Simulation summary

| Compound | Space group | System | experimental value | Method | Theoretical E$_g$ [eV] |
|---|---|---|---|---|---|
| PtNiSi | I-4m2 | (100) surface, 5.8 Å film | bulk PtNiSi (P-62m): band gap = 0 eV (metallic, no gap) | DFT (PBEsol) | 0.00 |
| SnGeO$_4$ | I-4m2, #119 | - | - | vdW-DF-C09 | 0.64 |
| FeSb | P6$_3$/mmc, #194 | (10-10) surface plane, 10.3-Å-thick slab | - | DFT (PBEsol) | 0.00 |
| antifluorite Li2S | Fm-3m | (110) surface, 8.1 Å film | - | hybrid DFT (HSE06) | 4.54 |